Simulation summary

| Crystal | Symmetry | System | Method | Remark | Result | expt. |
|---|---|---|---|---|---|---|
| Ruddlesden–Popper Li₂SrNb₂O₇ | I4/mmm, tetragonal | under biaxial strain of +2% in the (001) plane, other dimensions fixed | GGA-PBE | - | hole conductivity effective mass (directional harmonic mean) 1.822 m_e; strain energy 11.26 meV atom⁻¹; direction-averaged in-plane stress σ_ip (positive for tension) 7.086 GPa | - |
| MgCuO2 | Cm | - | vdW-DF-cx | - | electronic DOS in a window of about ±0.2 eV centered on the Fermi energy 0.730 states/eV per atom; spin polarisation in the vicinity of the Fermi level -65.24 %; highest spin magnetic moment among all atomic sites 0.573 Bohr magnetons | - |
| orthorhombic Au₄In₃Sn | Pmm2, orthorhombic | biaxial ε_∥ = -3%, (010) plane | GGA-PBE | - | longest Sn–X distance (X = first-shell neighbor) 3.039 Å | - |
| MnFe3Pt2Ni2 | Pmmm | - | GGA-PBE | - | magnetic moment 1.7 μ_B/atom | - |
| hexagonal ordered Hg₀.₅Zn₀.₅S | P6₃mc, hexagonal | - | vdW-DF2 | - | softest optical mode frequency at q = 0 (negative if unstable) 24.09 cm^-1 | - |
| orthorhombic ordered Si₀.₅Ge₀.₅O₂ | Cmmm, orthorhombic | under biaxial strain of -2.25% in the (001) plane, other dimensions fixed | GGA-PBEsol | - | strain energy 17.25 meV atom⁻¹; direction-averaged in-plane stress σ_ip (positive for tension) -14.49 GPa | - |
| bcc molybdenum | - | - | LDA+SOC | - | electronic DOS in a window of about ±0.2 eV centered on the Fermi energy 0.616 states/eV per atom; average Fermi velocity 8.021 10⁵ m/s | - |
| orthorhombic Sn₂GeSiO₈ | Pmmm, orthorhombic | [010]–[100] shear strain: +3% | MACE-MPA-0 (machine-learned potential) | - | strain energy 4.073 meV atom⁻¹; shearing stress (τ) 4.025 GPa | - |
| rhombohedral MnFeC₂O₆ | R3̄, rhombohedral | - | PET-OMat-S (machine-learned potential) | - | volume 10 Å3/atom | - |
| monoclinic TaMoO₄ | P2₁/c, monoclinic | - | MACE-MPA-0 (machine-learned potential) | - | modulus of rigidity (Hill average) 104.4 GPa; E_Hill 271.4 GPa | - |
| monoclinic Zr₄AgCu | C2/m, monoclinic | - | PET-OMAD-S (machine-learned potential) | - | volume 20 Å3/atom | - |
| monoclinic ScGaSi₂O₇ | C2, monoclinic | - | r²SCAN | - | S-wave velocity of the polycrystalline material 4.438 km s⁻¹; θ_D from elastic constants 668.1 K | - |
| In4Te2SeS | Cm | - | PET-OMAD-S+D3(BJ) (machine-learned potential) | - | softest optical mode frequency at q = 0 (negative if unstable) 28.11 cm^-1 | - |
| orthorhombic Ge₇C | Amm2, orthorhombic | - | PBEsol+D3(BJ) | - | electronic DOS in a window of about ±0.2 eV centered on the Fermi energy 0.115 states/eV per atom | - |
| Nb4Pt3P8 | P-4m2 | on the lattice of Nb4Ni3P8 | BLYP | - | electronic DOS in a window of about ±0.4 eV centered on the Fermi energy 0.418 states/eV per atom | - |
| Sr2Cu3O4Cl2 | I4/mmm | - | PW91 | - | calculated energy gap 0.0 eV | - |
| rhombohedral NaLiTaNbO₆ | R3, rhombohedral | - | GGA-PBEsol | - | volume 11 Å3/atom | - |
| ideal beta-cristobalite silicon(IV) oxide | - | biaxial ε_∥ = -0.5%, (111) plane | GGA-PBEsol | without LO-TO splitting | ω_max(Γ) 1196 cm^-1 | unstrained SiO2 (P42/mnm): highest zone-centre phonon = 966.2 cm⁻¹ (Raman) |
| cubic Rb₂TaNbS₆ | Fm3̄m, cubic | - | PET-MAD-S 1.6+D3(BJ) (machine-learned potential) | - | softest optical mode frequency at q = 0 (negative if unstable) -88.13 cm^-1 | - |
| monoclinic TiCSi₂O₈ | C2, monoclinic | - | MACE-MPA-0 (machine-learned potential) | without LO-TO splitting | ω_max(Γ) 1087 cm^-1 | - |
| IrAgCd4Al2 | R3m | at 5 GPa | GGA-PBEsol | - | electronic DOS in a window of about ±0.2 eV centered on the Fermi energy 0.361 states/eV per atom | - |
| H4FeO2Cl2 | C2/m | +0.5% biaxial strain in the (010) plane | GGA-PBEsol | - | a-axis length 7.535 Å; lattice constant b 8.351 Å; unit-cell parameter c 3.471 Å; volumetric mass density 2.513 g/cc; average nearest-neighbor distance ⟨d_NN⟩ 1.360 Å; minimum distance from Cl to its nearest neighbors 2.134 Å | H4FeO2Cl2 (C2/m): a = 7.352, b = 8.561, c = 3.637 Å (298 K, X-ray powder diffraction, on the paper's own axes); unstrained H4FeO2Cl2 (C2/m): density = 2.358 g/cm³ |
| WP2 | Cmc21 | -1.2% uniaxial strain along [100] | PET-OMAD-S (machine-learned potential) | - | strain energy 1.514 meV atom⁻¹; uniaxial stress (+ tensile, − compressive) -2.769 GPa | - |
| TaMoS2Se2 | P-6m2 | +2.4% biaxial strain in the (0001) plane | PBE+D3(BJ) | - | out-of-plane strain ε_⊥ for the (0001) orientation -0.784 % | - |
| ReO3-type tungstia | - | +1% strain applied along the [001] axis | rev-vdW-DF2 | without LO-TO splitting | ω_max(Γ) 581 cm^-1 | - |
| monoclinic InGa₂N₃ | Cm, monoclinic | under biaxial strain of +2% in the (100) plane, other dimensions fixed | GFN1-xTB (tight binding) | - | strain energy 7.125 meV atom⁻¹; direction-averaged in-plane stress σ_ip (positive for tension) 3.812 GPa | - |
| orthorhombic scandium orthoniobate (ScNbO₄) | Cmmm, orthorhombic | lattice parameters set to YNbO₄ values | r²SCAN | - | m_e* 0.96 m_e | - |
| KLaCr2O6 | P4/mmm | - | r²SCAN | - | electronic DOS in a window of about ±0.2 eV centered on the Fermi energy 0.360 states/eV per atom; spin polarisation in the vicinity of the Fermi level 100 %; highest spin magnetic moment among all atomic sites 1.653 Bohr magnetons | - |
| orthorhombic ordered Sc₀.₅Al₀.₅N | Pna2₁, orthorhombic | - | optB88-vdW | - | hole conductivity effective mass (directional harmonic mean) 0.866 m_e | - |
| tetragonal silver aluminum ditelluride (AgAlTe₂) | P4̄m2, tetragonal | 1 GPa | PET-OMat-S (machine-learned potential) | - | volume 31 Å3/atom | AgAlTe2 (I-42d) at ambient pressure: volume = 29.31 Å³/atom (diffraction) |
| trigonal ordered Hg₀.₂₅Cd₀.₇₅S | P3m1, trigonal | - | GLLB-SC | - | hole conductivity effective mass (directional harmonic mean) 0.341 m_e | - |
| rhombohedral Ba₂SrTeO₆ | R3̄, rhombohedral | - | GGA-PBEsol | without LO-TO splitting | ω_max(Γ) 710 cm^-1 | - |